compound, symmetry, system, theory, magnetization M [μB/atom], experiment
Fe₂Ni₃Ag, P4/mmm, -, LDA, 1.13, -
EuAgSF, P4/nmm, -, PBEsol, 1.73, -
CrPt₃, Pm-3m, using the CrAu₃ cell parameters, PBEsol, 0.70, unstrained Cr0.25Pt0.75 (Pm-3m): saturation moment per atom 0.63 μB (spontaneous magnetization)
CaMgVI₆, P312, ε_biax = -1% in the (0001) plane, r²SCAN+rVV10, 0.33, -